Ga4N3P [P-6m2] was studied in vdW-DF, where its calculated Eg (direct) equals 0.380 eV.
Experiment gives unstrained InSe (P-6m2) a band gap of 1.31 eV (4 K, near-band-edge photoluminescence peak). Within PBE+D3(BJ), epsilon-InSe [P-6m2, #187] (-2% biaxial strain in the (0001) plane) is found to have a calculated Eg (direct) of 0.686 eV.
Experimentally, unstrained InGaZnO4 (R-3m) has a band gap of 3.27 eV (powder, optical gap). Within GGA-PBEsol, InGaZnO4 [R3m, #160] (-1.2% biaxial strain in the (0001) plane) is found to have a calculated Eg (direct) of 1.155 eV.
Within WC, TaVO5 [P21/m] is found to have a calculated Eg (direct) of 1.767 eV.